Ga5PSb4 [#160] by DFT (PBEsol) (remark: without LO-TO splitting) → top zone-centre optical mode 336 cm⁻¹
AuLuGe [#186], +2% [1-100] uniaxial strain by r2SCAN meta-GGA → atomic volume 20.0 Å³/atom [expt.: unstrained AuLuGe (P63mc): volume 19.68 Å³/atom (diffraction)]
VTaNb [#74] by r2SCAN meta-GGA → E_f 0.06 eV/atom
Na3InP2 [Ibam], -1% biaxial strain in the (001) plane by DFT (PBEsol) (remark: without LO-TO splitting) → top zone-centre optical mode 289 cm⁻¹